Calculated properties

Crystal & Symmetry & System & Theory & Remark & Highest Γ-point phonon frequency [cm^-1] & experiment \\
\hline
MgZnTe2 & I-42d & -1% biaxial strain in the (110) plane & r2SCAN meta-GGA & without LO-TO splitting & 262 & - \\
Li2NaTaS4 & P-42m & +1.5% biaxial strain in the (001) plane & r2SCAN meta-GGA & without LO-TO splitting & 443 & - \\
YZr2Ni & P4mm & - & HSE06 hybrid DFT & without LO-TO splitting & 207 & - \\
Sr2Ca4TeSe5 & C2 & - & HSE06 hybrid DFT & without LO-TO splitting & 227 & - \\
MgHg4Se4Te & I-4m2 & ε_biax = +3.6% in the (001) plane & DFT (PBEsol) & without LO-TO splitting & 267 & - \\
Sn4MgS5 & R-3m & - & r2SCAN meta-GGA & without LO-TO splitting & 276 & - \\
orthorhombic CrB & - & - & CHGNet 0.3.0 (machine-learned potential) & without LO-TO splitting & 535 & - \\
Pb2Sn2S3Se & Cm & - & DFT (PBEsol) & without LO-TO splitting & 211 & - \\
PbNi2Sn2O7 & I4/mmm & using the BaNi2Sn2O7 cell parameters & DFT (PBEsol) & without LO-TO splitting & 746 & - \\
MnF3 & Pm-3m & - & optB88-vdW & without LO-TO splitting & 537 & - \\
SnCoGe & F-43m & - & DFT (PBEsol) & without LO-TO splitting & 205 & - \\
Cd4Zn2Se2Te3S & P1 & ε_biax = -1% in the (100) plane & MACE-MPA-0 (machine-learned potential) & without LO-TO splitting & 263 & - \\
Li3AsSe3S & Cm & - & r2SCAN meta-GGA & without LO-TO splitting & 400 & - \\
Mg7ZnSn4 & P-43m & - & DFT (PBEsol) & without LO-TO splitting & 276 & - \\
B20 PtAl & P213 & ε_biax = -0.8% in the (111) plane & EAM (force field) & without LO-TO splitting & 311 & - \\
chlorargyrite (AgCl) & - & uniaxial ε_[111] = +1.6%, ε⊥ = 0 & DFT (PBEsol) & without LO-TO splitting & 112 & unstrained AgCl (Fm-3m): highest zone-centre phonon = 105 cm⁻¹ (290 K, far-infrared reflection) \\